Simulation summary

Formula  Symmetry  System  experimental value  Functional  Remark  Result
CCsFO3Pb  P-6m2  -  band gap = 4.15 eV  r²SCAN  -  calculated bandgap 3.98 eV
O8TiZn6  Fm-3m  -  -  optPBE-vdW  -  frequency of the lowest Γ-point optical mode (negative values denote imaginary frequencies) 48.34 cm-1
ordered Mg0.6Zn0.4S  C2/m  -  -  r²SCAN  -  volumetric mass density 3.541 g/cm^3; ⟨dNN⟩ 2.552 Å; cell parameter a 12.07 Å; lattice parameter b 3.642 Å; lattice constant c 8.914 Å; conventional unit-cell parameter β 119.4 deg
GeHfO8Sn2  Cmm2  -  -  r²SCAN  -  ΔEf -2.28 eV/atom
GaO4Rb2Sc  P2/m  -  -  r²SCAN+D3(BJ)  -  frequency of the lowest Γ-point optical mode (negative values denote imaginary frequencies) 83.45 cm-1; average high-frequency dielectric constant 3.776; mean long-wavelength refractive index 1.943
Rh7Ti  Fm-3m  +3% biaxial strain in the (001) plane  -  r²SCAN+SOC  -  calculated bandgap 0.00 eV
HgGaF4  P-1  -  -  r²SCAN+D3(BJ)  -  mean atomic volume 14.1 Å^3/atom
CaCo2NSi2  I4/mmm  -  -  LDA  doubtful: it includes the strain energy of another functional's geometry  ΔEf -0.93 eV/atom
CuMoNiTi3  I4/mmm  +2% biaxial strain in the (110) plane  -  CHGNet 0.3.0 (machine-learned potential)  without LO-TO splitting  highest optical phonon frequency at Γ 194 cm-1
LiAlS2 (lithium aluminum disulfide)  P63/mmc  -  -  r²SCAN  -  electron band mass 0.51 m₀
ScV5  Cmmm  on the lattice of ScMo5  -  PET-OMAD-S (machine-learned potential)  -  frequency of the lowest Γ-point optical mode (negative values denote imaginary frequencies) 79.21 cm-1
Pt4AlGa3Ge4  P-43m  -  -  r²SCAN+SOC  -  ΔEf -0.52 eV/atom